Simulation summary

- rocksalt-structured GaN with substitutional Yb at a cation fraction of 4.17%, no applied stress, one SQS realization with cell contents Ga₄₆Yb₂N₄₈: r2SCAN+rVV10 (remark: not checked against measurements) unit-cell parameter a 4.240 angstrom
- CuAuSn [I4/mmm]: r²SCAN a-axis lattice constant 4.118 angstrom, cell parameter along the c axis 12.793 angstrom
- Pt3Al [P4/mbm]: r²SCAN a-axis lattice constant 5.473 angstrom, cell parameter along the c axis 7.880 angstrom [experiment: a = 5.465, c = 7.804 Å (GaPt3 type, powder XRD with LaB6 standard)]
- YRh3B2 [P6/mmm]: r²SCAN a-axis lattice constant 5.388 angstrom, cell parameter along the c axis 3.122 angstrom
- rocksalt-structured Al₀.₇₅Sc₀.₂₅N with substitutional Gd at a cation fraction of 12.5%, no applied stress, one SQS realization with cell contents Al₃₀Sc₁₂Gd₆N₄₈: r2SCAN+rVV10 (remark: not checked against measurements) unit-cell parameter a 4.338 angstrom
- (111) SrTiO₃/LaScO₃ perovskite SL, 1 and 1 cation planes in turn, stress-free, space group Pc, pseudocubic axes a ≤ b ≤ c: DFT-LDA (remark: not checked against measurements) cell parameter a 3.916 angstrom, lattice constant b 3.928 angstrom, unit-cell edge length c 3.928 angstrom, volume per f.u. 60.42 Å³, avg. ∠M–X–M (X = anion linking MX₆ octahedra) 156.7 degrees, maximum lattice angle deviation from 90° 0.3 degrees
- Li₂Ga [Cmcm], lattice parameters ordered b > a > c: r²SCAN a-axis lattice constant 4.505 angstrom, lattice constant b 9.429 angstrom, cell parameter along the c axis 4.314 angstrom [experiment: a = 4.562, b = 9.542, c = 4.364 Å (X-ray diffraction, on the paper's own axes)]
- zinc blende AlN with Be on 4.17% of the cation sites and Hf on 4.17% of the cation sites, stress-free, one quasi-random Al44Be2Hf2N48 cell: r2SCAN+rVV10 (remark: not checked against measurements) unit-cell parameter a 4.377 angstrom